Calculated properties

We ran B3LYP on ordered In₀.₅Ga₀.₅P in P3m1 (superlattice with a 1 + 1 repeat) and found that its calculated bandgap energy is 1.73 eV. Measurements on In0.5Ga0.5P (alloy, F-43m) find a band gap of 1.85 eV (direct).
When SrTiO3 in Amm2 is calculated with B3LYP, the calculated bandgap energy is 3.69 eV. As measured, SrTiO3 (cubic perovskite, Pm-3m) has a band gap of 3.25 eV.
We ran HISS on CoInSn in P4/mbm (1 + 1 superlattice) and found that its calculated bandgap energy is 0.00 eV.
When rhombohedral perovskite CsGeI₃ is calculated with HSE06@PBE (remark: doubtful: the k-mesh, or the interpolation on it, may be too coarse), the calculated bandgap energy is 1.04 eV. When CsGeI3 (R3m) is measured, the band gap is 1.6 eV.
When a sheet of CaMgSbI (two layers, parallel, I over Ca) is calculated with HSEsol, the calculated bandgap energy is 2.06 eV.
When cubic LaAlO3 in Pm-3m is calculated with evGW0@r²SCAN, the calculated bandgap energy is 5.11 eV. As measured, LaAlO3 (amorphous) has a band gap of 5.6 eV.
When intermetallic Ag₄InBi in F4̄3m is calculated with HSE06, the calculated bandgap energy is 0.00 eV.
We ran r2SCAN on intermetallic YOs₂ in Fd3̄m and found that its calculated bandgap energy is 0.00 eV. When YOs2 (C14, P63/mmc) is measured, the band gap is 0 eV (a metal, no gap).
When intermetallic TiAlRu in Pmmm (superlattice with a 1 + 1 repeat) is calculated with r2SCAN, the calculated bandgap energy is 0.00 eV.
We ran PBEsol on the hafnium iridium silicide HfIrSi in Pnma and found that its calculated bandgap energy is 0.00 eV. Measurements on HfIrSi (Pnma) find a band gap of 0 eV (C37 (Co2Si type), a metal, no gap).
We ran rVV10 on NbSe₂H in R3m and found that its calculated bandgap energy is 1.23 eV.
When Zr8FeNiCo2 in P422 (1 + 1 superlattice) is calculated with PBEsol, the calculated bandgap energy is 0.00 eV.
We ran PBEsol on PtCu3 in R-3m and found that its calculated bandgap energy is 0.00 eV. When PtCu3 (disordered fcc (A1), Fm-3m) is measured, the band gap is 0 eV (metallic, no gap).
We ran DD-r²SCANH on Rb₂MnBr₂Cl₂ in I4/mmm (superlattice with a 1 + 1 repeat) (remark: not the ground state) and found that its calculated bandgap energy is 5.91 eV.
When the zinc hafnium tin oxide Zn₂HfSnO₆ in R3 (superlattice with a 2 + 2 repeat) is calculated with HSE06, the calculated bandgap energy is 4.21 eV.
We ran HSE06 on rutile NbO₂ and found that its calculated bandgap energy is 0.00 eV. When NbO2 (I41/a) is measured, the band gap is 0.88 eV.